DFT results

Formula; Symmetry; System; Theory; Remark; Calculated band gap [eV]; expt.
B2 barium telluride; -; -; evGW@r2SCAN; -; 2.14; -
Rb2SrSn2Se4; C2/m, monoclinic; -; HSE06; -; 1.18; -
SrPb4Se5; Immm, orthorhombic; -; OFR2; -; 1.09; -
Ca2GaIO6; R3, rhombohedral; -; PBEsol; -; 2.88; -
YVO4; I41/amd; -; HSEsol; -; 4.38; band gap = 3.7 eV (host lattice of activated phosphor)
In2GaAlSb2As2; P1, triclinic; -; r2SCAN; -; 0.59; -
Sc3VO4Br4; Fmm2, orthorhombic; at 6 gigapascals; r2SCAN+D3(BJ)-ATM; -; 1.10; -
SrFe2O6; P-31m, trigonal; with the lattice vectors of SrRu2O6; r2SCAN; doubtful; 0.90; -
ZrAuBr6; P-1, triclinic; -; PBEsol; -; 0.00; -
V6RuMo; P4/mmm, tetragonal; -; r2SCAN; -; 0.00; -
lithium azide; C2/m, monoclinic; -; HSE06; -; 5.03; -
Pd9InSn2; P-3m1, trigonal; -; LDA; -; 0.00; -
Pt3Ni2; C2/m, monoclinic; -; HSE06; -; 0.00; -
magnesium orthogermanate; Fd-3m, cubic; uniaxial [001] strain of -3%; QSGW; -; 7.54; Mg2GeO4 (spinel, Fd-3m): optical gap = 5.1 eV (film, spectroscopic ellipsometry)
Ruddlesden-Popper strontium orthotitanate; I4/mmm, tetragonal; +2.4% shear, axes [110] and [001]; HSE06; -; 3.50; unstrained Sr2TiO4 (I4/mmm): band gap = 3.25 eV (powder, photoelectrochemical photocurrent spectrum)
NbCo5; F-43m, cubic; at 6 gigapascals; PBEsol+SOC; -; 0.00; -
BaSrCrTaO6; F-43m, cubic; -; HSE12; not the ground state; 4.51; -
HfGe2Si3N8; R-3m, rhombohedral; -; HSE06; -; 2.35; -
TaNbAs4; Cm, monoclinic; uniaxial [001] strain of -3%; HSE06; -; 0.00; -
Rb2ZnCl2Br2; I4/mmm, tetragonal; -; HISS; -; 4.77; -
In2B2N2SbAs; Cm, monoclinic; -; r2SCAN; -; 0.00; -
Rh2AlSi2; P-3m1, trigonal; -; r2SCAN+rVV10; -; 0.00; -
V2MoRh; P4/mmm; -; LDA; -; 0.00; -
Cs2TiTeO6; Fm-3m; -; DD-r2SCANH; -; 2.05; -